| compound | symmetry | method | remark | incompressibility [GPa] | experiment |
|---|---|---|---|---|---|
| bcc elemental bismuth | - | r²SCAN+D3(BJ) | - | 60 | Bi (R-3m): bulk modulus 30 GPa |
| Hf3Zr3N4O6 | Cm | MACE-MPA-0 (machine-learned potential) | - | 176 | - |
| tetragonal Li$_{2}$NbO$_{6}$Sb | P4/m | SevenNet-l3i5 (machine-learned potential) | - | 139 | - |
| LiTaO3 | R-3c | PBEsol | - | 158 | LiTaO3 (R3c): bulk modulus 125.9 GPa (single crystal, 298 K, constant E, Reuss value from measured single-crystal elastic constants) |
| orthorhombic BaHf$_{2}$O$_{6}$Pb | Pmm2 | MACE-MPA-0+D3(BJ) (machine-learned potential) | - | 161 | - |
| CuAu-I ordered In$_{0.5}$Ga$_{0.5}$As | P$\bar{4}$m2 | PBE+D3 | - | 57 | - |
| ScInN2 | P4/mmm | PBEsol | - | 194 | - |
| copper (Cu) | - | rev-vdW-DF2 | - | 148 | bulk modulus 138 GPa (fcc) |
| Au2HfS3 | Cc | PET-OMat-S (machine-learned potential) | - | 6 | - |
| tetragonal Cu$_{2}$HgSe$_{4}$Si | I$\bar{4}$ | PET-MAD-S 1.6 (machine-learned potential) | - | 62 | - |
| monoclinic ordered Hf$_{0.5}$Ti$_{0.5}$VSi$_{4}$ | Cm | SevenNet-0 (machine-learned potential) | doubtful: it relaxed to a cell whose proportions differ from the given one's by over 8% | 128 | - |
| tetragonal BiNbO$_{6}$Sr$_{2}$ | P4/mmm | MACE-MPA-0 (machine-learned potential) | - | 120 | - |
| tetragonal Al$_{6}$CuIrMo | I4mm | PET-OMat-S (machine-learned potential) | - | 106 | - |
| monoclinic AlCo$_{2}$CuO$_{4}$ | C2/m | PET-OMAD-S (machine-learned potential) | - | 189 | - |
| Mg2TiSiO6 | R3 | rigid-ion Morse (force field) | - | 177 | - |
| hexagonal Mg$_{2}$O$_{8}$Pd$_{3}$ | P6$_{3}$mc | PET-OMAD-S (machine-learned potential) | - | 131 | - |
| tetragonal ordered Ge$_{0.5}$Sn$_{0.5}$O | P4mm | vdW-DF-cx | - | 43 | - |
| Pt7Ni | P2/m | MACE-MPA-0 (machine-learned potential) | - | 247 | - |
| monoclinic ordered GaP$_{0.2}$As$_{0.8}$ | Cm | GFN1-xTB (tight binding) | - | 59 | - |
| hcp Co | P63/mmc | LDA | - | 273 | bulk modulus 191.4 GPa (isothermal) |
| TiWSi4 | Amm2 | SevenNet-0 (machine-learned potential) | - | 172 | - |
| monoclinic As$_{2}$BIn$_{4}$Sb$_{3}$ | Cm | PET-OMat-S+D3(BJ) (machine-learned potential) | - | 54 | - |
| zinc-blende tantalum monocarbide | - | PBE | - | 230 | TaC (Fm-3m): bulk modulus 344 GPa (room-temperature experiment of Brown et al. 1966) |
| RuBiFe2O6 | R3 | PET-OMat-S (machine-learned potential) | - | 149 | - |